DFT-HSE06 gives Hf2Si in I4/mcm, #140 (-1% [110] uniaxial strain) a volume of 19 Å³ per atom. DFT-r2SCAN predicts that AlPdSr2 in R3m, #160 has a volume of 35 Å³ per atom. DFT (LDA) gives tetragonal H4NI a volume of 12 Å³ per atom. DFT-r2SCAN predicts that In6TeS12 in R-3 (remark: doubtful: it relaxed to a cell whose proportions differ from the given one's by over 8%) has a volume of 25 Å³ per atom. DFT-PBEsol predicts that LuSbSe in I4/mmm, #139 has a volume of 24 Å³ per atom. DFT-PBEsol predicts that GaCo in P2_13, #198 has a volume of 12 Å³ per atom. In experiments on GaCo (Pm-3m), the volume is 11.92 Å³/atom (diffraction). DFT (LDA) gives TiTaNb4N6 in P-6m2 a volume of 10 Å³ per atom. DFT-PBEsol predicts that MoRu2TiN4 in P3m1, #156 has a volume of 10 Å³ per atom. DFT-r2SCAN predicts that Os2Ca2Si2C in C2/m, #12 has a volume of 17 Å³ per atom. DFT-HSE06 predicts that AlMoV4 in P4/mmm, #123 (pressurized to 2 GPa) has a volume of 14 Å³ per atom. DFT-PBEsol gives Zr4Ge2CN in P-3m1, #164 a volume of 16 Å³ per atom. DFT-r2SCAN predicts that CdAg2GeS2Se2 in Fmm2, #42 has a volume of 25 Å³ per atom. DFT (LDA) predicts that GaP in P4_2/mnm, #136 has a volume of 21 Å³ per atom. As measured, GaP (F-43m) has a volume of 20.24 Å³/atom (diffraction). r2SCAN+SOC gives B2 AuMg in Pm-3m a volume of 17 Å³ per atom. Experiment gives it a volume of 17.31 Å³/atom (diffraction). WC predicts that SnGeO3 in R3m, #160 has a volume of 12 Å³ per atom. DFT-PBEsol gives NbTa3As2P2 in Cm, #8 a volume of 16 Å³ per atom.